First-principles data

* TaAsCl, two-dimensional (2D) nanosheet, +3.2% uniaxial strain along a shortest lattice vector: DFT-PBEsol (remark: doubtful: the cells may differ in a second way, such as a distortion that only some of them made, so their differences needn't come from the stated change) E_vac − E_F 5.16 eV
* Al2NP (P-6m2, #187): DFT (LDA) wavenumber of the lowest-lying optical phonon at the Brillouin zone centre (negative if imaginary) -288.1 cm⁻¹
* LaNi2Zn (P63/mmc, #194): DFT-PBE volume per atom 16.5 Å^3/atom
* Ni2In-type FeNiGe, +0.8% biaxial strain in the (11-20) plane: LDA (VWN) density of states N(E) averaged over approximately E_F ± 0.2 eV 1.111 states/eV per atom, spin polarisation near the Fermi level -53.89 %, max. atomic spin moment m_s 2.174 μB
* RuAl2 (I4/mmm, #139), at 20 GPa: DFT-PBEsol relative change in volume ΔV/V_0 -8.748 %
* nickel monoaluminide (NiAl) (P213, #198): EAM (force field) wavenumber of the lowest-lying optical phonon at the Brillouin zone centre (negative if imaginary) 64.14 cm⁻¹
* hexagonal close-packed tantalum metal: MACE-MPA-0 (machine-learned potential) (remark: without LO-TO splitting) highest-frequency Γ mode without LO–TO splitting 122 cm⁻¹
* ErV2CoH6 (Amm2): DFT (LDA) (remark: not the ground state) ΔH_f -0.31 eV per atom
* PdCo3GeSi (Pmma, #51): DFT-PBE ΔH_f -0.22 eV per atom
* ordered Cd0.5Hg0.5Te (P3m1, #156): Stillinger-Weber (force field) elastic modulus C44 15.42 GPa, Hill-averaged Poisson ratio 0.322, longitudinal wave velocity of the polycrystalline aggregate 3.059 km s⁻¹, polycrystalline shear wave velocity 1.566 km s⁻¹, Θ_D (elastic) 161.5 K
* hexagonal Gd2O3 (P-3m1), +1% biaxial strain in the (0001) plane, other dimensions held: LDA (VWN) max. atomic spin moment m_s 6.876 μB
* PbHgSe2 (P-6m2, #187): DFT (LDA) (remark: doubtful) density of states N(E) averaged over approximately E_F ± 0.2 eV 0.171 states/eV per atom
* rutile TiO2 (P42/mnm), +1.5% biaxial strain in the (100) plane: GFN1-xTB (tight binding) volume per atom 9.4 Å^3/atom; vs experiment: unstrained TiO2 (P42/mnm): volume = 10.39 Å³/atom (300 K, diffraction)
* ordered Ta0.5Nb0.5P (Imm2, #44), Imm2 order with 17% unlike pairs: DFT-PBEsol ΔH_f -1.06 eV per atom
* FeIr3Ni2 (P3m1, #156): DFT-PBE volume per atom 12.8 Å^3/atom
* VO2 (Pmc21): DFT-PBE (remark: not the ground state) longest V bond length in the first coordination shell 2.048 angstrom
* ordered Mg0.5Zn0.5Al2O4 (F-43m, #216): DFT-PBE computed band-gap energy 4.52 eV
* nickel monoboride (NiB) (Pm-3m, #221): DFT-r2SCAN computed band-gap energy 0.00 eV; vs experiment: NiB (Cmcm): band gap = 0 eV (metallic, no gap)
* Cu2InAlO4 (C2/m), +0.5% biaxial strain in the (001) plane: SevenNet-0 (machine-learned potential) volume per atom 12.3 Å^3/atom
* Fe2CoPd (Amm2): DFT-PBE net spin moment 1.89 μB/atom
* Pb3Zr2S7 (I4/mmm, #139): LAK computed band-gap energy 0.88 eV
* B1 calcium sulphide, at 0.5 GPa: r2SCAN+D4 hole eff. mass (directional harmonic avg.) 0.517 mₑ
* HfRu3 (Pm-3m, #221): DFT-PBE volume per atom 15.4 Å^3/atom
* Al3P2As (Imm2, #44): DFT (LDA) (remark: doubtful) m_e* 0.31 mₑ
* ordered Ga0.8Al0.2P0.4As0.6 (I-4m2, #119): GFN1-xTB (tight binding) bulk elastic modulus 62 GPa
* ε-iron monosilicide (P213, #198): r2SCANh (remark: doubtful: the step to a band edge, which was taken from another method's bands, may not hold here) computed smallest direct gap 1.057 eV; vs experiment: smallest direct gap = 0.08 eV (single crystal, 4.2 K, infrared reflectivity and THz spectroscopy)
* pyrite-type PtP2 (Pa-3): DFT-r2SCAN ΔH_f -0.80 eV per atom
* NbN (Fm-3m): WC average Fermi velocity 8.984 10⁵ m/s
* Pb6S3Se2Te (P4/mmm, #123): TPSS volume per atom 29.1 Å^3/atom
* KLaCrO4 (I4mm), on the lattice of KLaMoO4: DFT-PBE density of states N(E) averaged over approximately E_F ± 0.2 eV 0.745 states/eV per atom, spin polarisation near the Fermi level 100 %, max. atomic spin moment m_s 1.951 μB
* strontium hafnium sulfide (SrHfS3) (P3m1, #156): DFT-HSE06 computed smallest direct gap 2.522 eV
* Pb3Sn3S5Se (Cm, #8), -3% biaxial strain in the (001) plane: DFT-PBEsol volume per atom 24.5 Å^3/atom